DFT results

Formula; Symmetry; System; Functional; V/N [Å3/atom]; experiment
Li₂AgF₃; P3̄m1, No. 164; -; GGA-PBEsol; 9.9; -
copper indium telluride; C2/m, No. 12; +1% (100) biaxial strain; GGA-PBE; 25.5; unstrained CuInTe2 (I-42d): volume = 29.33 Å³/atom (diffraction)
alpha-AlF3; R-3c; +1% biaxial strain in the (0001) plane; GGA-PBE; 11.8; unstrained AlF3 (R-3c): volume = 10.92 Å³/atom (diffraction)
ruthenium metal; P6₃/mmc, No. 194; -; r2SCAN meta-GGA; 13.6; -